Computed values

Calculations on Pb2HgO2Cl2 [C2/m, no. 12] with r2SCAN+rVV10 (remark: doubtful: two programs disagree under rev-vdW-DF2) yield a lattice constant c of 7.829 Å, a shortest distance from Hg to its first shell of neighbours of 2.053 Å and a longest distance from Hg to its first shell of neighbours of 2.053 Å. With HSE06, we obtain for Ba2PBr [R-3m, no. 166] (remark: doubtful: two programs disagree under PBEsol) a lattice constant c of 23.70 Å. Experimentally, it has a = 4.67, c = 23.38 Å (anti-α-NaFeO2 type). Calculations on germanium disulfide (GeS2) [I-42d, no. 122] (+2% biaxial strain in the (100) plane) with HSE06 yield a lattice constant c of 9.193 Å, a density of 2.977 g/cm³, a mean distance to the nearest neighbour of 2.231 Å, a shortest distance from Ge to its first shell of neighbours of 2.229 Å and a longest distance from Ge to its first shell of neighbours of 2.235 Å. Experiment gives unstrained GeS2 (I-42d) c = 9.143 Å (X-ray diffraction). Experiment gives unstrained GeS2 (phase not stated) a density of 3.01 g/cm³. With HSE06, we obtain for Y3ScO6 [R-3, no. 148] (+2.25% biaxial strain in the (10-10) plane) a lattice constant c of 11.20 Å, a density of 4.692 g/cm³, a mean distance to the nearest neighbour of 2.169 Å, a shortest distance from O to its first shell of neighbours of 2.118 Å, a longest distance from O to its first shell of neighbours of 2.390 Å and a strain normal to the (10-10) plane of -1.687 %. Calculations on Pb3Cd2Se5 [R-3m, no. 166] (+1% uniaxial strain along [11-20]) with HSE06 yield a lattice constant c of 51.63 Å, a density of 7.716 g/cm³, a mean distance to the nearest neighbour of 2.956 Å, a shortest distance from Se to its first shell of neighbours of 2.858 Å, a longest distance from Se to its first shell of neighbours of 3.061 Å and a mean transverse strain of -0.320 %. Calculations on Ta2WMoSe8 [P-6m2] (-1.6% uniaxial strain along [11-20]) with r2SCAN+D3(BJ) yield a lattice constant c of 25.96 Å, a density of 8.344 g/cm³, a mean distance to the nearest neighbour of 2.551 Å, a shortest distance from Ta to its first shell of neighbours of 2.568 Å, a longest distance from Ta to its first shell of neighbours of 2.582 Å and a mean transverse strain of 0.307 %. Calculations on C40 CrSi2 [P6222] (-1% uniaxial strain along [11-20]) with HSE06 yield a lattice constant c of 6.290 Å, a density of 5.280 g/cm³, a mean distance to the nearest neighbour of 2.438 Å, a shortest distance from Si to its first shell of neighbours of 2.436 Å, a longest distance from Si to its first shell of neighbours of 2.522 Å and a mean transverse strain of 0.174 %. Measurements on unstrained CrSi2 (C40, P6222) find a density of 5 g/cm³ (pycnometry). Measurements on unstrained CrSi2 (hexagonal, P6222) find a = 4.422, c = 6.351 Å. Calculations on ordered SnS0.4Se0.4Te0.2 [R3m, no. 160] (+0.8% biaxial strain in the (10-10) plane) with HSE06 yield a lattice constant c of 53.57 Å, a density of 5.669 g/cm³, a mean distance to the nearest neighbour of 2.848 Å, a shortest distance from S to its first shell of neighbours of 2.761 Å, a longest distance from S to its first shell of neighbours of 3.163 Å and a strain normal to the (10-10) plane of -0.610 %. With PBEsol, we obtain for Ba2Hg2AsSbF2 [P4mm] (remark: doubtful) a lattice constant c of 9.220 Å. With PBEsol, we obtain for KErO2 [R-3m, no. 166] (+1.6% uniaxial strain along [0001]) a lattice constant c of 18.70 Å. In experiments on unstrained KErO2 (R-3m), a = 3.43, c = 18.58 Å. With PBEsol, we obtain for Ru2CuAl2Ga [I4/mmm, no. 139] (remark: doubtful) a lattice constant c of 17.08 Å. With r²SCAN, we obtain for Ca3Zn2Ga [P-3m1, no. 164] (+1% biaxial strain in the (10-10) plane) a lattice constant c of 12.81 Å, a density of 3.588 g/cm³, a mean distance to the nearest neighbour of 3.151 Å, a shortest distance from Ca to its first shell of neighbours of 3.147 Å, a longest distance from Ca to its first shell of neighbours of 3.250 Å and a strain normal to the (10-10) plane of -0.549 %. With r²SCAN, we obtain for MgMnCoPt [P-42m] (-1% biaxial strain in the (100) plane) a lattice constant c of 6.112 Å, a density of 9.835 g/cm³, a mean distance to the nearest neighbour of 2.593 Å, a shortest distance from Mn to its first shell of neighbours of 2.544 Å, a longest distance from Mn to its first shell of neighbours of 3.206 Å and a strain normal to the (100) plane of 1.478 %. Calculations on Zr4CrN5 [R-3m, no. 166] with r²SCAN (remark: doubtful: two programs disagree under PBEsol) yield a lattice constant c of 38.65 Å. With HSE06, we obtain for kesterite CZTS (+1.6% biaxial strain in the (110) plane) a lattice constant c of 11.05 Å, a density of 4.430 g/cm³, a mean distance to the nearest neighbour of 2.358 Å, a shortest distance from Sn to its first shell of neighbours of 2.422 Å and a longest distance from Sn to its first shell of neighbours of 2.430 Å. When unstrained Cu2ZnSnS4 (kesterite, I-4) is measured, a = 5.427, c = 10.84 Å and the density is 4.56 g/cm³. With r²SCAN, we obtain for NiAu8 [I4/mmm, no. 139] (+2% uniaxial strain along [100]) a lattice constant c of 3.959 Å, a density of 17.88 g/cm³, a mean distance to the nearest neighbour of 2.815 Å, a shortest distance from Au to its first shell of neighbours of 2.794 Å, a longest distance from Au to its first shell of neighbours of 3.046 Å and a mean transverse strain of -0.857 %. Calculations on Sc3Rh2Pt [P4/mmm, no. 123] (-1% biaxial strain in the (001) plane) with r²SCAN (remark: doubtful: the k-mesh, or the interpolation on it, may be too coarse) yield a lattice constant c of 9.842 Å, a density of 8.848 g/cm³, a shortest distance from Rh to its first shell of neighbours of 2.782 Å, a longest distance from Rh to its first shell of neighbours of 2.787 Å and a strain normal to the (001) plane of 0.866 %. Calculations on CuGePSe [R3m, no. 160] (-0.75% biaxial strain in the (10-10) plane) with r²SCAN yield a lattice constant c of 18.91 Å, a density of 5.065 g/cm³, a mean distance to the nearest neighbour of 2.273 Å, a shortest distance from Ge to its first shell of neighbours of 2.351 Å, a longest distance from Ge to its first shell of neighbours of 2.422 Å and a strain normal to the (10-10) plane of 0.719 %. With HSE06+D3, we obtain for tin disulfide (SnS2) [R-3m, no. 166] (-2.4% uniaxial strain along [1-100]) a lattice constant c of 18.59 Å, a density of 4.325 g/cm³, a mean distance to the nearest neighbour of 2.525 Å, a shortest distance from S to its first shell of neighbours of 2.525 Å, a longest distance from S to its first shell of neighbours of 2.561 Å and a mean transverse strain of 0.621 %. Measurements on unstrained SnS2 (berndtite (beta), P-3m1) find a density of 4.46 g/cm³. With r²SCAN, we obtain for Ti2Te3 [R-3, no. 148] (-1.5% biaxial strain in the (10-10) plane) a lattice constant c of 18.73 Å, a density of 6.399 g/cm³, a mean distance to the nearest neighbour of 2.763 Å, a shortest distance from Ti to its first shell of neighbours of 2.755 Å, a longest distance from Ti to its first shell of neighbours of 2.996 Å and a strain normal to the (10-10) plane of 0.993 %. Calculations on CoAlSn [I4mm, no. 107] with PBEsol (remark: doubtful) yield a lattice constant c of 8.447 Å. Calculations on Y2BiO2 [I4/mmm, no. 139] (+3.6% uniaxial strain along [100]) with r²SCAN yield a lattice constant c of 13.43 Å, a density of 6.811 g/cm³, a mean distance to the nearest neighbour of 2.479 Å, a shortest distance from O to its first shell of neighbours of 2.206 Å, a longest distance from O to its first shell of neighbours of 2.261 Å and a mean transverse strain of -1.201 %. As measured, unstrained Y2BiO2 (I4/mmm) has c = 13.25 Å (powder). Calculations on RuAgF6 [R-3, no. 148] with HSE06 yield a lattice constant c of 15.22 Å, a mean distance to the nearest neighbour of 1.938 Å, a shortest distance from F to its first shell of neighbours of 1.863 Å and a longest distance from F to its first shell of neighbours of 1.863 Å. Calculations on MgY2Ni9 [R3m, no. 160] (-1.5% biaxial strain in the (10-10) plane) with PBEsol yield a lattice constant c of 23.32 Å, a density of 7.698 g/cm³, a mean distance to the nearest neighbour of 2.474 Å, a shortest distance from Ni to its first shell of neighbours of 2.364 Å, a longest distance from Ni to its first shell of neighbours of 2.452 Å and a strain normal to the (10-10) plane of 1.404 %. With r²SCAN, we obtain for MgCu4P2 [R-3m] (+2% uniaxial strain along [11-20]) a lattice constant c of 20.96 Å, a density of 5.894 g/cm³, a mean distance to the nearest neighbour of 2.388 Å, a shortest distance from Mg to its first shell of neighbours of 2.796 Å, a longest distance from Mg to its first shell of neighbours of 3.007 Å and a mean transverse strain of -0.739 %. Calculations on Mg2Au2AsSb [P3m1] with PBEsol (remark: doubtful) yield a lattice constant c of 7.444 Å. Calculations on C3H7NO2 [P-1, no. 2] with HSE06+D3 (remark: doubtful: two programs disagree under rVV10) yield a lattice constant c of 7.348 Å. Calculations on ZrSnSe2S2 [P-4] (+1.6% biaxial strain in the (110) plane) with r²SCAN yield a lattice constant c of 10.82 Å, a density of 3.749 g/cm³, a mean distance to the nearest neighbour of 2.468 Å, a shortest distance from S to its first shell of neighbours of 2.408 Å, a longest distance from S to its first shell of neighbours of 2.427 Å and a strain normal to the (110) plane of -1.436 %. With r²SCAN, we obtain for ordered In4.5Ga0.5Pb [P4/mmm, no. 123] (+1.5% biaxial strain in the (010) plane) a lattice constant c of 12.65 Å, a density of 7.753 g/cm³ and a mean distance to the nearest neighbour of 3.233 Å. With PBEsol, we obtain for Fe6SnSi [P4/mmm] (no spin) (remark: doubtful) a lattice constant c of 6.752 Å. Calculations on SrAg4 [I4/mmm, no. 139] (-1.6% biaxial strain in the (100) plane) with r²SCAN yield a lattice constant c of 11.91 Å, a density of 7.445 g/cm³, a mean distance to the nearest neighbour of 2.841 Å, a shortest distance from Sr to its first shell of neighbours of 3.390 Å, a longest distance from Sr to its first shell of neighbours of 3.779 Å and a strain normal to the (100) plane of 2.826 %. Calculations on CaLa2Ag6 [P6/mmm, no. 191] (-0.8% uniaxial strain along [11-20]) with r²SCAN yield a lattice constant c of 3.739 Å, a density of 7.282 g/cm³, a mean distance to the nearest neighbour of 2.922 Å, a shortest distance from Ca to its first shell of neighbours of 3.291 Å, a longest distance from Ca to its first shell of neighbours of 3.739 Å and a mean transverse strain of 0.381 %.